| crystal | symmetry | system | functional | result | lab value |
|---|---|---|---|---|---|
| beta-yttrium fluoride | - | - | r2SCAN+rVV10 | volume 12 Å³/atom | volume 11.96 Å³/atom (diffraction) |
| SrMg3SiN4 | I41/a | on the r2SCAN structure | G0W0@HSE06 | calculated least direct gap 4.95 eV | - |
| ilmenite (iron(II) titanate) | - | - | LAK, under hydrostatic pressure | bulk modulus 195 GPa | bulk modulus 170 GPa (ilmenite) |
| IrO2 | P42/mnm | - | revTPSS | net magnetic moment 0.0 μB/atom | - |
| GdIn$_{3}$ | Pm$\bar{3}$m, #221 | - | revPBE | spin moment of Gd 7.04 μB | - |
| hcp Mg | P63/mmc | - | rev-vdW-DF2 | lattice constant a 3.176 Å; lattice constant c 5.216 Å | a = 3.21, c = 5.21 Å (hcp, 298 K) |
| Fe$_{2}$Ge$_{3}$ | P$\bar{4}$c2, #116 | - | r2SCAN0 | net magnetic moment 0.0 μB/atom | - |
| full-Heusler Co$_{2}$FeGa | - | - | r2SCAN+D4 | volume 11 Å³/atom | volume 11.80 Å³/atom (diffraction) |